At the r2SCAN+rVV10 level, tetragonal CrNb<sub>4</sub>O<sub>20</sub>SiV<sub>2</sub> (P-4, tetragonal) shows a volume per atom of 13 Å³ per atom. According to r2SCAN+rVV10, monoclinic In<sub>2</sub>S<sub>2</sub>Se (Cc, monoclinic) has a net magnetic moment μ of 0.0 Bohr magnetons per atom. According to r²SCAN, trigonal CuS<sub>2</sub>Y (P3m1, trigonal) has a volume per atom of 20 Å³ per atom. Measurements on CuS2Y (Pnma) find a volume of 21.06 Å³/atom (diffraction). According to r2SCAN+rVV10, monoclinic KO<sub>5</sub>Sc<sub>3</sub> (C2/m, monoclinic) has a crystallographic density D<sub>x</sub> of 3.46 g/cm^3, a signed distance to the hull of all other phases (positive above) of 40 meV atom⁻¹ and a cohesive energy of 6.60 eV per atom. At the r²SCAN level, orthorhombic CaNiSi<sub>2</sub> (Cmcm, orthorhombic) shows a crystallographic density D<sub>x</sub> of 3.86 g/cm^3, a signed distance to the hull of all other phases (positive above) of -12 meV atom⁻¹, a cohesive energy of 4.63 eV per atom and a DOS at E<sub>F</sub> of 0.39 per eV per atom. At the G0W0 from r2SCAN (with r2SCAN's spin-orbit coupling added) level, Cs7Ca2H11 (C2/m) shows a theoretical E<sub>g</sub>^dir (G0W0+SOC) of 4.67 eV and a theoretical minimum direct gap minus fundamental gap from G0W0 with spin-orbit coupling of 0.00 eV. At the r2SCAN+U level, a neutral oxygen-site vacancy in β-CaCr<sub>2</sub>O<sub>4</sub> (oxygen-rich environment) shows a formation enthalpy of 5.6 eV. At the the study of doping limits (r2SCAN, against HSE06's band edges) level, AgSCN (C2/c) shows a depth of the n-type pinning level below the bottom of the conduction band of 2.25 eV. According to r2SCAN+rVV10, monoclinic K<sub>2</sub>Rh<sub>3</sub>Te<sub>6</sub> (C2/m, monoclinic) has a crystallographic density D<sub>x</sub> of 5.86 g/cm^3, a signed distance to the hull of all other phases (positive above) of 53 meV atom⁻¹, a cohesive energy of 3.75 eV per atom and a DOS at E<sub>F</sub> of 0.32 per eV per atom. According to GGA-PBEsol, monoclinic B<sub>4</sub>C<sub>5</sub>Ta<sub>6</sub> (C2/m, monoclinic) has a net magnetic moment μ of 0.0 Bohr magnetons per atom. At the r²SCAN level, tetragonal BiCuNi<sub>2</sub>Zn<sub>2</sub> (P4/nmm, tetragonal) shows a net magnetic moment μ of 0.0 Bohr magnetons per atom. At the r2SCAN+rVV10 level, the (001) surface of Cs2LiAlAsP (C2/m) shows a semilocal ionization energy of 1.39 eV and an electron affinity χ from a semilocal functional of -0.33 eV. According to the study of adsorption in HSE06 (starting from r2SCAN's structures), the (001) surface plane of monoclinic Cu<sub>2</sub>NiTe<sub>2</sub> (P2<sub>1</sub>/m, monoclinic) has a hydrogen adsorption energy calculated with the HSE06 hybrid functional of 0.19 eV, a CO adsorption energy (HSE06) of -0.39 eV and a HSE06 adsorption energy of H relative to that of CO of 0.58 eV. At the r²SCAN level, the (0001) surface plane of trigonal CuHf<sub>2</sub>N<sub>4</sub>Sc (P-3m1, trigonal) shows a valence band maximum below the vacuum level of 4.6 eV. According to r²SCAN, cubic Ba<sub>3</sub>Bi<sub>4</sub>Hf<sub>4</sub>K<sub>4</sub>O<sub>24</sub>Rb (P-43m, cubic) has a crystallographic density D<sub>x</sub> of 7.41 g/cm^3, a signed distance to the hull of all other phases (positive above) of 20 meV atom⁻¹, a cohesive energy of 5.17 eV per atom and a DOS at E<sub>F</sub> of 0.37 per eV per atom. According to r2SCAN+U, PbCu2O4 (I41/a) has a net magnetic moment μ of 0.0 Bohr magnetons per atom. According to the study of doping limits (r2SCAN+rVV10, against HSE06's band edges), YInSe3 (R3m) has a depth of the n-type pinning level below the bottom of the conduction band of -0.42 eV and a p-type pinning level E<sub>pin</sub> − E<sub>VBM</sub> of 0.38 eV. At the HSEsol level, MgZnBe2Te4 (I-4) shows a volume per atom of 26 Å³ per atom. According to r²SCAN, orthorhombic Bi<sub>3</sub>NbO<sub>7</sub> (C222<sub>1</sub>, orthorhombic) has an energy of the self-trapped electron level below the conduction band edge of 0.49 eV, an E<sub>ST</sub> (electron) of 0.11 eV and a self-trapping energy E<sub>ST</sub> of an electron polaron on a metal or metalloid atom of 0.11 eV. At the r2SCAN+rVV10 level, monoclinic F<sub>5</sub>RbSi (Cm, monoclinic) shows a volume per atom of 19 Å³ per atom. At the r²SCAN level, Cu4Ga (I4/m) shows a volume per atom of 12 Å³ per atom. According to HSE, orthorhombic S<sub>2</sub>Sc<sub>2</sub>Te (Fddd, orthorhombic) has a theoretical VBM–CBM gap of 0.7 eV. According to r2SCAN+rVV10, the (120) surface plane of orthorhombic FO<sub>2</sub>V (P2<sub>1</sub>2<sub>1</sub>2<sub>1</sub>, orthorhombic) has a surface energy γ of 0.3 J/m^2. At the r2SCAN+U level, monoclinic LiMg<sub>3</sub>NiO<sub>5</sub> (Cm, monoclinic) shows a net magnetic moment μ of 0.0 Bohr magnetons per atom.